lithium nitridotungstate (P42/nmc) by r2SCAN+rVV10 -> volume 9.7 Å³ per atom
U2SiAs (C2/m) by r²SCAN -> volume 23.4 Å³ per atom
ThPBr (Pmmn) by r2SCAN+D4 -> volume 32.1 Å³ per atom
ThIr3B2 (P6/mmm) by r2SCAN+rVV10 -> volume 13.8 Å³ per atom [experiment: volume 13.84 Å³/atom (diffraction)]
Ba6Sr2Pt3P3 (R3) by r²SCAN -> volume 31.6 Å³ per atom
CuAlSiTe4 (I-4) by r2SCAN+rVV10 -> volume 28.5 Å³ per atom
GdLuAl2O6 (Pmn21) by r²SCAN -> volume 10.2 Å³ per atom
ditungsten boride (I4/mcm) by GGA-PBE -> volume 12.4 Å³ per atom [experiment: volume 12.26 Å³/atom (diffraction)]
NbOBrF2 (P21) by r2SCAN+rVV10 -> volume 22.4 Å³ per atom
Ca2SbBr (Fm-3m) by r²SCAN -> volume 28.4 Å³ per atom
NaLaVO4 (P4/nmm) by r²SCAN -> volume 12.8 Å³ per atom
K2Ti2As2H (I4/mmm) by r2SCAN+rVV10 -> volume 20.5 Å³ per atom